Computed values

With r2SCAN, we obtain for Sr<sub>2</sub>Zr<sub>7</sub>O<sub>16</sub> in P-1 an elastic shear modulus of 78 GPa and a Young's modulus of 204 GPa.
With r2SCAN, we obtain for NbV2O3 in P4/mmm an elastic shear modulus of 134 GPa and a Young's modulus of 336 GPa.
Calculations on lead telluride in P6<sub>3</sub>/mmc with r2SCAN+rVV10 yield an elastic shear modulus of 24 GPa and a Young's modulus of 61 GPa. In experiments on PbTe (Fm-3m), the Young's modulus is 54.1 GPa (300 K, ultrasonic pulse-echo). In experiments on PbTe (rock salt, Fm-3m), the shear modulus is 21.1 GPa (ultrasonic sound velocity).
With r2SCAN, we obtain for KBiTi2O6 in I4mm an elastic shear modulus of 32 GPa and a Young's modulus of 83 GPa. Experiment gives KBiTi2O6 (alloy, P4mm) a Young's modulus of 120 GPa (dynamic mechanical analysis).
Calculations on Si<sub>4</sub>BC<sub>4</sub>P in R3m with r2SCAN+rVV10 yield an elastic shear modulus of 196 GPa and a Young's modulus of 450 GPa.
Calculations on TiNbS<sub>4</sub> in P-3m1 with r2SCAN+rVV10 yield an elastic shear modulus of 32 GPa and a Young's modulus of 77 GPa.
With r2SCAN, we obtain for Cu<sub>2</sub>MgO<sub>4</sub> in Pbcm an elastic shear modulus of 54 GPa and a Young's modulus of 140 GPa.
With r2SCAN, we obtain for Hf<sub>2</sub>Ti<sub>3</sub>GeO<sub>12</sub> in P-1 an elastic shear modulus of 91 GPa and a Young's modulus of 237 GPa.
With r2SCAN, we obtain for Ca<sub>3</sub>Sc<sub>4</sub>O<sub>8</sub> in Cmcm an elastic shear modulus of 88 GPa and a Young's modulus of 220 GPa.
Calculations on Ba<sub>6</sub>IrAu in C2 with r2SCAN yield an elastic shear modulus of 6 GPa and a Young's modulus of 14 GPa.
With r2SCAN+rVV10, we obtain for LiAl<sub>3</sub>Sb<sub>2</sub>Te<sub>2</sub> in P-4m2 an elastic shear modulus of 21 GPa and a Young's modulus of 53 GPa.
Calculations on wurtzite-derived beryllium silicon nitride with r2SCAN yield an elastic shear modulus of 188 GPa and a Young's modulus of 446 GPa.